| formula | space group | system | theory | remark | highest optical phonon frequency at Γ [1/cm] | lab value |
|---|---|---|---|---|---|---|
| rhombohedral bismuth selenide | - | - | LDA | without LO-TO splitting | 180 | highest zone-centre phonon 173 cm⁻¹ (Raman) |
| Al2CoIr | Fm-3m, no. 225 | - | SevenNet-0 (machine-learned potential) | without LO-TO splitting | 276 | - |
| Cd2SeTe | R3m, no. 160 | +2% (0001) biaxial strain | bond-order (force field) | without LO-TO splitting | 209 | - |
| AlO6Sc3 | R-3, no. 148 | - | LDA | without LO-TO splitting | 730 | - |
| Nb2CGa MAX phase | P63/mmc | - | PBEsol | without LO-TO splitting | 657 | - |
| Hg2SeTe | R3m, no. 160 | - | PBEsol | without LO-TO splitting | 160 | - |
| GeHfN4Si | Pm, no. 6 | - | MACE-MPA-0 (machine-learned potential) | without LO-TO splitting | 844 | - |
| O4SiSn | Cmmm, no. 65 | -0.5% (010) biaxial strain | PBEsol | without LO-TO splitting | 838 | - |